Crystal; Space group; Case; Method; Result; measured
Y4Si3GeO14; Pm; -; MACE-MPA-0 (machine-learned potential); atomic volume 13.6 Å³/atom; -
Hf2S3Se; Pm; -2.25% biaxial strain in the (100) plane; CAM-B3LYP; computed bandgap energy 3.78 eV; -
Ga2B4As3Sb3; P3m1; +1% (0001) biaxial strain; PBEsol; atomic volume 18.9 Å³/atom; -
BaPt2Au3; Cmmm; -; HSE06; "longitudinal wave velocity of the polycrystalline aggregate 3.510 km s⁻¹; transverse acoustic velocity v_T in polycrystalline form 1.829 km s⁻¹; Debye temperature from elastic constants 220.9 K"; -
LiTaSe3; R3c; -; PBEsol; atomic volume 21.3 Å³/atom; -
PbTe; P63/mmc; -; GAM; atomic volume 39.3 Å³/atom; PbTe (Fm-3m): volume = 33.61 Å³/atom (298 K, diffraction)
In2PbBr2I2; C2/m; -; PBEsol; "ρ 5.495 g/cm3; mean nearest-neighbour (NN) spacing 3.137 Å; a-axis length 15.51 Å; unit-cell edge length b 4.377 Å; cell parameter along the c axis 8.198 Å; ∠(a, c) of the conventional cell 112.5 deg"; -
MgCu2SiS4; I-42m; -; r2SCAN; "ρ 3.437 g/cm3; mean nearest-neighbour (NN) spacing 2.222 Å; a-axis length 5.392 Å; cell parameter along the c axis 10.23 Å; ⟨d⟩ from the Mg site to its 4 NNs 2.461 Å"; MgCu2SiS4 (phase not stated): density = 3.392 g/cm³ (X-ray density, orthorhombic)